Computed values

| compound | space group | system | method | remark | result | experiment |
|---|---|---|---|---|---|---|
| BiS2 | C2/m | (001) surface, 13.2 Å film | PBEsol | - | mean distance to the nearest neighbour 2.426 Å; distance between the film's outermost nuclei 11.90 Å; shortest distance between two atoms 2.075 Å | - |
| bcc Fe | Im-3m | - | PBEsol | - | net moment 2.13 μB/atom | saturation moment per atom 2.2 μB (bcc) |
| W3Mo2 | I4/mmm | Ta substituting for Mo, 1 in 10 | PBE | - | density of states within about 0.4 eV of the Fermi level 0.481 states/eV per atom | - |
| Au5CuSn6 | P-3m1 | (10-10) facet, 11.2 Å slab | PBE+D3(BJ) | - | work function 4.38 eV | - |
| CaN2 | I4/mmm | (100) facet, 7.1 Å slab | PBEsol | - | mean distance to the nearest neighbour 1.613 Å; distance between the film's outermost nuclei 5.491 Å; shortest distance between two atoms 1.204 Å | - |
| Ni4HfZrSi4 | Cmmm | - | SCAN | doubtful: it includes the strain energy of another functional's geometry | energy of formation -0.82 eV/atom | - |
| rutile GeO2 | P42/mnm | - | r²SCAN | - | calculated widest gap near the Fermi level 2.400 eV; calculated gap between filled and empty levels 2.400 eV | band gap 4.68 eV (rutile, 10 K, optical absorption) |
| Ti2N2FBr | Pmm2 | nanosheet, 2-layer | SevenNet-0+D3(BJ) (machine-learned potential) | - | cleavage energy 0.36 J/m2 | - |
| ZnSnTe2 | P4/mmm | - | vdW-DF | - | volume 31.3 Å³/atom | - |
| AsP | R3m | (11-20) facet, 5.4 Å slab | PBEsol | - | surface energy 0.66 J/m2 | - |
| Mo6IrPt | Pm-3 | - | r²SCAN | - | density of states within about 0.4 eV of the Fermi level 1.029 states/eV per atom | - |
| Sc2AsPO8 | I-4m2 | - | SevenNet-l3i5 (machine-learned potential) | - | energy of formation -2.56 eV/atom | - |
| C11b WSi2 | - | neutral silicon vacancy, 27-atom supercell, Si-rich conditions | PBE | doubtful: it includes the strain energy of another functional's geometry | defect formation energy 2.32 eV | - |
| W4GaS8 | F-43m | - | PBE | - | lattice constant a 9.804 Å; density 7.483 g/cm³; mean distance to the nearest neighbour 2.346 Å; shortest distance between two atoms 2.317 Å | - |
| VCo2Al | Fm-3m | - | PBEsol | - | density of states within about 0.2 eV of the Fermi level 0.536 states/eV per atom; mean Fermi velocity 2.362 10⁵ m/s; spin polarisation near the Fermi level 81.93 %; largest spin moment on one atom 0.891 μB | ordered moment 0.92 μB (for Co) |
| Mo3SSe4Te | Cm | nanosheet, 2-layer | LDA | - | calculated band gap 0.95 eV | - |
| ordered Sb2S0.5Se2.5 | - | neutral selenium vacancy (site 1 of 3) in a sheet, 20-atom supercell | PBE | - | work function 4.72 eV | - |
| RbBiO2 | C2/c | (001) facet, 12.6 Å slab | PBE | - | surface energy 0.25 J/m2 | - |
| Si2CGe | P63mc | neutral Si vacancy (4-fold site), 32-atom cell, from the pure elements | WC | doubtful: it includes the strain energy of another functional's geometry | defect formation energy -0.14 eV | - |
| AlTaO4 | P2/c | (001) facet, 9.9 Å slab | HSE06@PBE | - | calculated band gap 4.82 eV | - |
| In2BP2As | I-4m2 | - | PBE | doubtful: it includes the strain energy of another functional's geometry | energy of formation 0.11 eV/atom | - |
| ordered Sn0.5Ge0.5Se0.5Te0.5 | Pm | - | LDA | doubtful: the gap is so narrow that the bands may be inverted | mean electron mass 0.22 m_e | - |
| Be6Te5Se | Cm | - | HSE06@PBE | - | calculated band gap 2.53 eV | - |
| w-BN | P63mc | (10-10) surface, 13.2 Å film | RPBE | - | ionization energy 6.39 eV | - |
| rock-salt TaC | Fm-3m | (001) surface, 13.4 Å film | PET-OMat-S (machine-learned potential) | - | surface energy 1.19 J/m2 | TaC (phase not stated): mean surface energy 1.29 J/m² (1373 K) |
| WSiC2 | P3m1 | (11-20) facet, 7.7 Å slab | PBE | doubtful: it includes the strain energy of another functional's geometry | surface energy 2.01 J/m2 | - |
| PtZnGa2Al2 | R3m | (010) facet, 8.4 Å slab | PW91 | - | density of states within about 0.2 eV of the Fermi level 0.474 states/eV per atom | - |
| Ag3Ga | R-3m | - | PBEsol | - | volume 16.4 Å³/atom | - |
| alpha-SnSe | Pnma | sheet, 3 layers | HSE06@PBE | doubtful | calculated band gap 1.20 eV | SnSe (alpha phase, Pnma): band gap 1.4 eV (few layers, film, 6 layers, 4.2 K, scanning tunneling spectroscopy) |
| WSeS | C2/m | nanosheet, 1 layer thick | r²SCAN+D3(BJ)-ATM | - | cleavage energy 0.32 J/m2 | - |
| ThCr2Si2-type BaZn2As2 | - | (101) facet, 11.7 Å slab | PBE+D3(BJ) | - | ionization energy 4.40 eV | - |
| ordered Ga0.5Al0.5Sb | R3m | (11-20) facet, 8.8 Å slab | r²SCAN | doubtful: it includes the strain energy of another functional's geometry | surface energy 0.60 J/m2 | - |